Crystal	Space group	Case	Theory	Remark	Result	experimental value
tetragonal BaAuSn3	I4mm	-	r2SCAN	-	unit cell dimension a 5.061 Å; unit-cell parameter c 11.17 Å; density 8.017 g/cm^3; mean NN distance 2.962 Å; avg. distance from Sn to its 4 NNs 2.925 Å	a = 4.997, c = 11.111 Å (293 K, diffraction)
tetragonal Y4FeRuNi2	I4/mmm	-0.75% biaxial strain in the (110) plane	r2SCAN	-	unit cell dimension a 4.782 Å; unit-cell parameter c 13.21 Å; density 6.926 g/cm^3; mean NN distance 2.897 Å; distance from iron to the closest atom in its first coordination shell 2.896 Å; longest center-to-vertex distance in the Fe coordination polyhedron 2.896 Å	-
Rb2K3AgO2Te	Pmm2	+1% biaxial strain in the (100) plane	r2SCAN	-	unit cell dimension a 5.343 Å; cell parameter along the b axis 5.579 Å; unit-cell parameter c 9.684 Å; density 3.197 g/cm^3; mean NN distance 2.606 Å; distance from potassium to the closest atom in its first coordination shell 2.689 Å	-
RhPt3	Pm-3m	-	r2SCAN	-	unit cell dimension a 3.906 Å; density 19.18 g/cm^3; mean NN distance 2.762 Å; shortest Rh–X distance (X any atom) 2.762 Å	-
orthorhombic Cs3Br2Cl	Cmcm	-	r2SCAN	-	unit cell dimension a 14.93 Å; cell parameter along the b axis 8.586 Å; unit-cell parameter c 8.750 Å; density 3.517 g/cm^3; mean NN distance 3.573 Å	-
orthorhombic Ag8CuNi	Cmmm	-1.5% biaxial strain in the (001) plane	r2SCAN	-	unit cell dimension a 3.987 Å; cell parameter along the b axis 19.28 Å; unit-cell parameter c 4.112 Å; density 10.35 g/cm^3; mean NN distance 2.724 Å; distance from copper to the closest atom in its first coordination shell 2.630 Å	-
antimonselite (Sb2Se3)	-	-	r²SCAN+D3(BJ)	-	unit cell dimension a 12.02 Å; cell parameter along the b axis 3.987 Å; unit-cell parameter c 11.56 Å; density 5.758 g/cm^3; mean NN distance 2.641 Å; avg. distance from Sb to its 3 NNs 2.702 Å	a = 11.781, b = 3.977, c = 11.631 Å (powder X-ray diffraction, on the paper's own axes), density 5.81 g/cm³ (orthorhombic)
rutile SnO2	P42/mnm	-3% uniaxial strain along [110]	r2SCAN	-	unit cell dimension a 4.687 Å; unit-cell parameter c 3.249 Å; density 7.016 g/cm^3; mean NN distance 2.030 Å; distance from tin to the closest atom in its first coordination shell 2.006 Å; longest center-to-vertex distance in the Sn coordination polyhedron 2.084 Å	unstrained SnO2 (cassiterite, P42/mnm): density 6.8 g/cm³ (natural mineral, specific gravity); unstrained SnO2 (tetragonal, P42/mnm): a = 4.738, c = 3.187 Å
hexagonal NbS	P-6m2	-	r2SCAN	-	unit cell dimension a 3.298 Å; unit-cell parameter c 3.312 Å; density 6.650 g/cm^3; mean NN distance 2.524 Å	a = 3.32, c = 3.23 Å (WC type, S-poor, in equilibrium with Nb, X-ray powder diffraction)
Ge3Si	P3m1	+2% biaxial strain in the (0001) plane	r2SCAN	-	unit cell dimension a 4.027 Å; unit-cell parameter c 6.492 Å; density 4.479 g/cm^3; mean NN distance 2.439 Å; distance from germanium to the closest atom in its first coordination shell 2.419 Å; longest center-to-vertex distance in the Ge coordination polyhedron 2.476 Å	-
Sc3Sb2Se	Immm	-	r2SCAN	-	unit cell dimension a 4.049 Å; cell parameter along the b axis 5.770 Å; unit-cell parameter c 12.21 Å; density 5.325 g/cm^3; mean NN distance 2.848 Å; distance from selenium to the closest atom in its first coordination shell 2.809 Å	-
hexagonal Nd2Ni2GeSi	P-6m2	-	PBEsol	doubtful	unit cell dimension a 4.036 Å; unit-cell parameter c 8.040 Å; average of the 12 shortest interatomic distances from the Nd site 3.077 Å	-
trigonal ScNi2P2	P-3m1	-	PBEsol	-	unit cell dimension a 3.683 Å; unit-cell parameter c 5.975 Å; density 5.306 g/cm^3; mean NN distance 2.297 Å	-
monoclinic CaP2N4	Cc	-	r2SCAN	-	unit cell dimension a 6.896 Å; cell parameter along the b axis 11.50 Å; unit-cell parameter c 5.325 Å; density 3.219 g/cm^3; mean NN distance 1.729 Å; lattice angle β of the conventional cell 129.5 degrees	-
cubic Co3Ni	Pm-3m	at 6 GPa	r2SCAN	-	unit cell dimension a 3.468 Å; density 9.374 g/cm^3; mean NN distance 2.452 Å; distance from cobalt to the closest atom in its first coordination shell 2.452 Å; longest center-to-vertex distance in the Co coordination polyhedron 2.452 Å; dilatation ΔV/V -2.517 %	-
Ba4PtP	P2/m	-1% biaxial strain in the (010) plane	r2SCAN	-	unit cell dimension a 7.806 Å; cell parameter along the b axis 4.647 Å; unit-cell parameter c 7.950 Å; density 4.465 g/cm^3; mean NN distance 3.118 Å; distance from phosphorus to the closest atom in its first coordination shell 3.130 Å	-